MACE-MPA-0 (machine-learned potential) predicts that SnSi5 [C222] has a G_VRH of 37.77 GPa, a Young's modulus (Voigt–Reuss–Hill average) of 97.78 GPa, a Poisson's ratio from the Hill-averaged bulk and shear moduli of 0.294, a Vickers hardness predicted by an empirical model of 5.704 GPa, a longitudinal sound speed in the polycrystalline material of 6.414 km/s and a polycrystalline shear wave velocity of 3.463 km/s. DFT-r2SCAN gives InGa2AlAs4 [P-42m] a G_VRH of 40.25 GPa, a Young's modulus (Voigt–Reuss–Hill average) of 101.0 GPa, a second-order elastic constant C11 of 104.3 GPa, a second-order elastic constant C12 of 50.08 GPa and a second-order elastic constant C13 of 50.42 GPa. MACE-MPA-0 (machine-learned potential) gives FePt3Ni12 [P4/mmm] a G_VRH of 93.71 GPa, a Young's modulus (Voigt–Reuss–Hill average) of 245.2 GPa, a second-order elastic constant C11 of 293.6 GPa, a second-order elastic constant C12 of 172.5 GPa, a second-order elastic constant C13 of 173.9 GPa and a second-order elastic constant C33 of 288.9 GPa. MACE-MPA-0 (machine-learned potential) predicts that Ba5As2OTe [P4/mmm] (using the Ba5Sb2OTe cell parameters) has a G_VRH of 16.16 GPa, a Young's modulus (Voigt–Reuss–Hill average) of 39.96 GPa, a second-order elastic constant C11 of 54.73 GPa, a second-order elastic constant C12 of 8.90 GPa, a second-order elastic constant C13 of 13.07 GPa and a second-order elastic constant C33 of 48.05 GPa. r2SCAN+D3(BJ) gives SnSe2 (tin diselenide) [R-3m] a G_VRH of 18.44 GPa, a Young's modulus (Voigt–Reuss–Hill average) of 46.14 GPa, a second-order elastic constant C11 of 111.1 GPa, a second-order elastic constant C12 of 27.27 GPa, a second-order elastic constant C13 of 10.85 GPa and a second-order elastic constant C33 of 26.62 GPa. PET-OMat-S (machine-learned potential) predicts that PbZnSn2SeS3 [Cm] (remark: doubtful: it relaxed to a cell whose proportions differ from the given one's by over 8%) has a G_VRH of 8.42 GPa, a Young's modulus (Voigt–Reuss–Hill average) of 20.62 GPa, a Poisson's ratio from the Hill-averaged bulk and shear moduli of 0.225, a longitudinal sound speed in the polycrystalline material of 2.128 km/s, a polycrystalline shear wave velocity of 1.268 km/s and a θ_D from elastic constants of 139.0 K. rVV10 predicts that TiHf2S2Se4 [P3m1] (at 0.5 GPa) has a G_VRH of 24.85 GPa, a Young's modulus (Voigt–Reuss–Hill average) of 61.91 GPa, a second-order elastic constant C11 of 117.5 GPa, a second-order elastic constant C12 of 27.16 GPa, a second-order elastic constant C13 of 15.37 GPa and a second-order elastic constant C33 of 49.54 GPa. PET-MAD-S 1.6 (machine-learned potential) predicts that ordered CuGaSe0.5Te1.5 [Amm2] has a G_VRH of 22.86 GPa, a Young's modulus (Voigt–Reuss–Hill average) of 59.97 GPa, a maximum phonon frequency at Γ (simulation cell) of 238.5 cm-1, a relative energy E_rel (reference: C2 ordering) of 60.12 meV atom⁻¹, a Poisson's ratio from the Hill-averaged bulk and shear moduli of 0.311 and a longitudinal sound speed in the polycrystalline material of 3.800 km/s. PET-MAD-S 1.6 (machine-learned potential) gives Ti3Ru2Ir [I4/mmm] (I4/mmm order with 67% unlike pairs) a G_VRH of 84.71 GPa, a Young's modulus (Voigt–Reuss–Hill average) of 217.0 GPa, a maximum phonon frequency at Γ (simulation cell) of 301.2 cm-1, a relative energy E_rel (reference: P4/mmm ordering) of -11.05 meV atom⁻¹, a Poisson's ratio from the Hill-averaged bulk and shear moduli of 0.281 and a longitudinal sound speed in the polycrystalline material of 5.247 km/s. PET-OMat-S (machine-learned potential) predicts that MnScSb2 [P-3m1] has a G_VRH of 38.12 GPa, a Young's modulus (Voigt–Reuss–Hill average) of 94.51 GPa, a second-order elastic constant C11 of 96.91 GPa, a second-order elastic constant C12 of 36.34 GPa, a second-order elastic constant C13 of 47.99 GPa and a second-order elastic constant C33 of 85.94 GPa. MACE-MPA-0 (machine-learned potential) gives ScCdGa [P-6m2] a G_VRH of 47.74 GPa, a Young's modulus (Voigt–Reuss–Hill average) of 117.0 GPa, a second-order elastic constant C11 of 155.0 GPa, a second-order elastic constant C12 of 52.95 GPa, a second-order elastic constant C13 of 34.17 GPa and a second-order elastic constant C33 of 104.7 GPa. PET-OMat-S (machine-learned potential) predicts that Sr2PI [R-3m] (using the Sr2AsI cell parameters) has a G_VRH of 15.31 GPa, a Young's modulus (Voigt–Reuss–Hill average) of 37.51 GPa, a second-order elastic constant C11 of 50.45 GPa, a second-order elastic constant C12 of 11.22 GPa, a second-order elastic constant C13 of 11.74 GPa and a second-order elastic constant C33 of 36.64 GPa. MACE-MPA-0 (machine-learned potential) gives Bi2S3 (bismuth sulfide) [P21/m] a G_VRH of 11.31 GPa, a Young's modulus (Voigt–Reuss–Hill average) of 29.00 GPa, a Poisson's ratio from the Hill-averaged bulk and shear moduli of 0.282, a longitudinal sound speed in the polycrystalline material of 2.566 km/s, a polycrystalline shear wave velocity of 1.414 km/s and a θ_D from elastic constants of 150.7 K. Experimentally, Bi2S3 (Pnma) has a Young's modulus of 41.5 GPa, a longitudinal speed of sound of 2.864 km/s and a transverse speed of sound of 1.6 km/s. DFT-PBEsol gives CuIn2BiSe2 [I-4m2] a G_VRH of 14.72 GPa, a Young's modulus (Voigt–Reuss–Hill average) of 40.22 GPa, a second-order elastic constant C11 of 77.62 GPa, a second-order elastic constant C12 of 33.85 GPa, a second-order elastic constant C13 of 43.05 GPa and a second-order elastic constant C33 of 58.13 GPa. PET-OMat-S (machine-learned potential) gives UNiP2 [P4/nmm] a G_VRH of 74.93 GPa, a Young's modulus (Voigt–Reuss–Hill average) of 189.7 GPa, a second-order elastic constant C11 of 232.9 GPa, a second-order elastic constant C12 of 80.93 GPa, a second-order elastic constant C13 of 96.40 GPa and a second-order elastic constant C33 of 202.7 GPa. PET-MAD-S 1.6 (machine-learned potential) gives Sc2Ru4GaSn [P4/mmm] a G_VRH of 71.99 GPa, a Young's modulus (Voigt–Reuss–Hill average) of 188.2 GPa, a second-order elastic constant C11 of 259.5 GPa, a second-order elastic constant C12 of 108.0 GPa, a second-order elastic constant C13 of 116.7 GPa and a second-order elastic constant C33 of 264.4 GPa.